Computed values

TiAu2Al (P4/mmm, no. 123), (110) slab, t_film = 8.6 Å by r2SCAN+rVV10 → largest local magnetic moment (spin contribution) 1.291 Bohr magnetons
ScAsTe (P4/nmm, no. 129), As-site Ge, on 1 of 8 sublattice sites by r2SCAN → DOS near E_F (about ±0.4 eV) 0.299 states/eV per atom
La2Ti2O7, thin (110)-oriented layer, film thickness ~12 Å, plane indexed on the ordered lattice, S replacing the outermost O atoms by HSE06 → computed minimum direct band gap 4.355 eV
Al5P2As2Sb (R3m, no. 160) by PBEsol → atomic volume 23.0 Å³/atom
Ag2AuVS4 (I-42m, no. 121) by LDA → DOS near E_F (about ±0.4 eV) 0.261 states/eV per atom
YZr4Ru5 (P4/mmm, no. 123), (110) slab, t_film = 9.2 Å by PBEsol → computed VBM–CBM gap 0.00 eV
ZrTi4VN6 (P1, no. 1), neutral missing Ti atom (site 4 of 4), supercell of 36 atoms by mBEEF → DOS near E_F (about ±0.4 eV) 0.334 states/eV per atom
Cu8Sn3 (C2/m, no. 12) by r2SCAN+rVV10 → atomic volume 14.2 Å³/atom
Pt7Cu2 (P-31m, no. 162), neutral B interstitial, supercell of 27 atoms by r2SCAN → maximum host-atom displacement 0.097 Å
NbW3Se7Te (P3m1, no. 156), W-site Ta (site 1 of 3), on 1 of 9 sublattice sites by r2SCAN+D3(BJ) → a-axis lattice constant 3.379 Å, unit-cell edge length c 26.10 Å, average of the 6 shortest interatomic distances from the doping site 2.576 Å, lattice volume change on a per-atom basis 0.507 %
LaYO3 (P-6m2, no. 187), neutral missing La atom, supercell of 45 atoms by HSE06 → computed widest band gap in the vicinity of the Fermi level 3.024 eV, computed energy separation between the highest filled and lowest empty states 0.000 eV, net spin magnetisation per cell 3 Bohr magnetons, largest local magnetic moment (spin contribution) 0.187 Bohr magnetons
SnGeS3 (P2_1/c, no. 14), ultrathin sheet, layer count 1 by LDA → computed minimum direct band gap 1.860 eV; vs experiment: bulk SnGeS3 (P21/c): band gap 2.23 eV
cubic BaMoO3, Ba-site Ce, doped with 25% cerium by r2SCAN → DOS near E_F (about ±0.4 eV) 0.654 states/eV per atom, spin polarization P close to the Fermi level -14.95 %, largest local magnetic moment (spin contribution) 1.058 Bohr magnetons
MgAgAs-type TiPtGe by HSE06 → atomic volume 17.4 Å³/atom
Y2NiGe6 (Pm, no. 6), Y-site Hf (10-fold site), on 1 of 8 sublattice sites by r2SCAN+SOC (remark: doubtful: it includes the strain energy of another functional's geometry) → substitution energy E_sub 1.20 eV
Mn3AuN (Pm-3m, no. 221), N-site As, on 1 of 8 sublattice sites by r2SCAN+rVV10 (remark: not the ground state) → substitution energy E_sub 4.96 eV
RuPdGa2 (Fm-3m, no. 225), neutral antisite Ga on the Ru sublattice, supercell of 32 atoms by PBEsol → DOS near E_F (about ±0.4 eV) 0.454 states/eV per atom
SrNiO3 (Pm-3m) by r2SCAN → a-axis lattice constant 3.804 Å
InAlAs2 (Amm2, no. 38), neutral missing As atom (next to 3 Al, 1 As and 1 In), supercell of 48 atoms by PBEsol → DOS near E_F (about ±0.4 eV) 0.344 states/eV per atom
InGa3Se3S, ultrathin sheet by PBEsol+D3(BJ) → EA 4.20 eV
TiMnSb (Pnma), (010) surface, 7.6 Å film by PBEsol (remark: doubtful) → total magnetic moment per atom 0.64 Bohr magnetons per atom
LiZrNiIn (F-43m, no. 216), neutral missing Ni atom, supercell of 32 atoms by sX-LDA → computed energy separation between the highest filled and lowest empty states 0.000 eV
TiNbCAs (P-3m1, no. 164) by PBEsol → atomic volume 13.5 Å³/atom
TaVSi (Pnma, no. 62), (001) slab, t_film = 11.8 Å by LDA → DOS near E_F (about ±0.2 eV) 0.628 states/eV per atom